Computed values

[PBE+D3] chalcopyrite copper gallium disulfide: atomic volume = 18.7 Å³/atom [experiment: volume 18.75 Å³/atom (diffraction)]
[MACE-MPA-0 (machine-learned potential)] HfN (hafnium mononitride) in P6₃/mmc, hexagonal, +1.2% uniaxial strain along [0001]: atomic volume = 11.7 Å³/atom [experiment: unstrained HfN (Fm-3m): volume 11.53 Å³/atom (diffraction)]
[SCAN] CdTe (cadmium(II) telluride): atomic volume = 34.8 Å³/atom [experiment: volume 34.01 Å³/atom (diffraction)]
[MACE-MPA-0 (machine-learned potential)] Cu₂CaP₂ in I4/mmm, tetragonal: atomic volume = 15.9 Å³/atom